Task: estimate the HSEsol result for Li2ZrF6 in P-31m (remark: without LO-TO splitting).
Answer: highest zone-center phonon frequency 591 cm-1

Task: estimate the DFT (r2SCAN) result for monoclinic GaTe in C2/m (remark: without LO-TO splitting).
Answer: highest zone-center phonon frequency 283 cm-1
Experimentally, it has a highest zone-centre phonon of 284 cm⁻¹ (Raman scattering).